Simulation summary

Compound & Symmetry & Case & Functional & Remark & Result & expt. \\
\hline
monoclinic VNi₂Te₆ & No. 12 & at 1.5 GPa & HSE12s & - & calculated band gap 0.0 eV & - \\
tetragonal La₂CoLiC & No. 123 & - & MACE-MPA-0 (machine-learned potential) & - & Hill shear modulus 28.89 GPa; E_VRH 76.16 GPa; elastic modulus C11 121.7 GPa; elastic modulus C12 30.33 GPa; elastic modulus C13 32.64 GPa; elastic modulus C33 212.1 GPa & - \\
MnRuBr6 & C2/m & - & HSEsol & - & magnetic moment per atom 0.9 μB/atom & - \\
orthorhombic AuGa & No. 62 & - & HSE & doubtful: it relaxed to a cell whose proportions differ from the given one's by over 8% & cell volume per atom 18 Å3/atom & volume 17.14 Å³/atom (diffraction) \\
trigonal Hf₂SnSSe₅ & No. 156 & - & HSE06+D3(BJ) & - & calculated band gap 1.1 eV & - \\
tetragonal Hf₅AlRh₄ & No. 123 & at 3 GPa & r²SCAN & - & cell length a 3.331 angstrom; cell parameter along the c axis 15.39 angstrom; calculated density 12.94 g/cc; average nearest-neighbour interatomic distance 2.799 angstrom; minimum first-shell coordination distance d_min of Al 2.858 angstrom; longest center-to-vertex distance in the Al coordination polyhedron 3.331 angstrom & - \\
trigonal CoAuCuIn₃ & No. 164 & - & MACE-MPA-0 (machine-learned potential) & - & minimum optical phonon frequency ω_min at the Γ point (imaginary modes negative) 36.61 cm^-1 & - \\
trigonal TiRuBr₆ & No. 162 & +1% biaxial strain in the (0001) plane & r2SCAN+rVV10 & - & strain energy 0.291 meV/atom; average in-plane stress (σxx + σyy)/2 (tensile > 0) 0.291 GPa & - \\
In3NbP2Cl2 & Fmm2 & - & MS2 & doubtful: it includes the strain energy of another functional's geometry & formation energy -0.2 eV atom⁻¹ & - \\
tetragonal ZrMnPd₆ & No. 123 & - & GGA-PBEsol & - & DOS within ~0.2 eV of EF 0.582 states/eV per atom; spin polarization ratio near the Fermi energy 3.60 %; Hill shear modulus 72.53 GPa; E_VRH 192.6 GPa; elastic modulus C11 306.9 GPa; elastic modulus C12 92.18 GPa & - \\
monoclinic NiLi₂CuO₄ & No. 10 & - & r²SCAN & - & cell volume per atom 9 Å3/atom & - \\
tetragonal Li₄OBr₂ & No. 139 & - & r²SCAN & - & electron band mass 0.45 m_e & - \\
tetragonal LaBi₂O₄Cl & No. 123 & -0.5% biaxial strain in the (001) plane & vdW-DF-C09 & - & calculated band gap 1.1 eV & unstrained LaBi2O4Cl (P21/c): band gap 2.79 eV (powder, optical absorption edge) \\
monoclinic MnGeSe₄ & No. 10 & spins alternating (001) planes & r2SCAN+rVV10 & - & magnetic moment per atom 0.0 μB/atom & - \\
LaMnTiGe2 & I-4m2 & - & optB88-vdW & - & DOS within ~0.2 eV of EF 0.622 states/eV per atom; spin polarization ratio near the Fermi energy -40.60 %; maximum site-projected spin moment 2.336 μB & - \\
Lu2ScAlO6 & C2/m & - & MACE-MPA-0 (machine-learned potential) & - & formation energy -3.5 eV atom⁻¹ & - \\